DFT-HSE06 gives Ag2GeS2Te in Cmc21 a theoretical smallest direct gap of 1.459 eV. DD-RSH-CAM predicts that orthorhombic Ga2O3 in #62 has a theoretical smallest direct gap of 5.397 eV. Experiment gives Ga2O3 (β, C2/m) a smallest direct gap of 4.9 eV (ARPES). DFT-r2SCAN gives tetragonal Sr2MnGe2OS6 in #113 (antiferromagnetic order between adjacent (100) planes) a theoretical smallest direct gap of 2.407 eV. Experimentally, Sr2MnGe2OS6 (P-421m) has a band gap of 3.51 eV (optical). SOGGA11-X predicts that rhombohedral KTlI2 in #166 has a theoretical smallest direct gap of 5.274 eV, a shear modulus (Hill average) of 6.05 GPa, a Young's modulus (Hill average) of 15.83 GPa, an elastic constant C11 of 20.90 GPa, an elastic constant C12 of 8.14 GPa and an elastic constant C13 of 11.64 GPa. DSH gives ZrGeO4 in P4/nbm a theoretical smallest direct gap of 6.628 eV. HSE06+D3(BJ) predicts that triclinic C4H8N3O4As in #1 (0.5 GPa) has a theoretical smallest direct gap of 4.627 eV. DFT-HSE06 gives Ga3N2Sb in R32 a theoretical smallest direct gap of 1.977 eV and a hole mass (harmonic mean over directions) of 1.770 m_e. optB88-vdW gives tetragonal BaAl2ZrO6 in #123 (20 GPa) a theoretical smallest direct gap of 2.257 eV. N12-SX predicts that rhombohedral Li2Cd2PSb in #160 has a theoretical smallest direct gap of 0.482 eV. HSE03+SOC predicts that C10Br8 in P21/c has a theoretical smallest direct gap of 2.619 eV. DFT-HSE06 predicts that orthorhombic Cs2Na2NiPdSe4 in #25 has a theoretical smallest direct gap of 1.728 eV and a hole mass (harmonic mean over directions) of 0.746 m_e. r2SCANh predicts that In4Ga2Sb3As3 in P-4m2 has a theoretical smallest direct gap of 0.375 eV. rVV10 gives monoclinic P2Se3S in #8 a theoretical smallest direct gap of 0.609 eV. HSE06+D3(BJ) predicts that trigonal Zr3S5Se in #156 has a theoretical smallest direct gap of 1.675 eV. HSE06+D3(BJ) predicts that C8H21NO4Se in P-1 (on the lattice of C8H21NO4S) has a theoretical smallest direct gap of 6.017 eV. GW (G0W0 from r2SCAN) gives Ti3Ni3PtP4 in Cm a theoretical smallest direct gap of 1.088 eV. vdW-DF-cx gives trigonal SnSiO4 in #149 a theoretical smallest direct gap of 2.203 eV. DFT-HSE06 gives orthorhombic Cs2KRbMg2Cd2Sb4 in #42 (-1.2% [100] uniaxial strain) a theoretical smallest direct gap of 0.891 eV, a hole mass (harmonic mean over directions) of 0.394 m_e, an energy relative to the unstrained cell of 0.740 meV/atom and a uniaxial stress, positive in tension of -0.560 GPa. r2SCANh predicts that β-MgMoO4 in C2/m (+4.5% uniaxial strain along [100], other dimensions held) has a theoretical smallest direct gap of 5.066 eV. Experimentally, unstrained MgMoO4 (C2/m) has a band gap of 4.97 eV (single crystal, optical absorption edge). DFT-HSE06 predicts that orthorhombic Al6S2OSe6 in #44 has a theoretical smallest direct gap of 3.903 eV. DFT-HSE06 predicts that rhombohedral GaBPAs in #160 (+1.2% biaxial strain parallel to (0001)) has a theoretical smallest direct gap of 1.867 eV, an energy relative to the unstrained cell of 3.596 meV/atom and a mean in-plane stress, positive in tension of 2.845 GPa. HSEsol predicts that Sn4Hg2S3Te3 in Pm has a theoretical smallest direct gap of 1.073 eV. DFT-HSE06 predicts that orthorhombic Al8N2P4SbAs in #42 has a theoretical smallest direct gap of 0.941 eV. r2SCAN+D3(BJ)-ATM gives tetragonal SiS2 (applied [110]–[001] shear of +3.6%) a theoretical smallest direct gap of 3.514 eV. rev-vdW-DF2 predicts that orthorhombic CN6O in #62 (3 GPa) has a theoretical smallest direct gap of 3.316 eV. M05-2X gives rhombohedral Zn5HgSSe5 in #146 (keeping the Cd5HgSSe5 lattice) a theoretical smallest direct gap of 3.650 eV. HSE06+D3(BJ) predicts that monoclinic SnBr2I2 in #15 (2 GPa) has a theoretical smallest direct gap of 2.829 eV. evGW0@r2SCAN gives orthorhombic CTe2 in #60 (1.5 GPa) a theoretical smallest direct gap of 1.423 eV. HSEsol predicts that Mg3Zn3S2Se4 in Cm has a theoretical smallest direct gap of 2.901 eV. SOGGA11-X gives monoclinic Cs2CaPb2Te4 in #12 a theoretical smallest direct gap of 2.726 eV. DFT (LDA) predicts that monoclinic Mg6Te5Se in #12 has a theoretical smallest direct gap of 0.431 eV. DFT-r2SCAN predicts that monoclinic Au2Al2SeS3 in #5 has a theoretical smallest direct gap of 2.639 eV.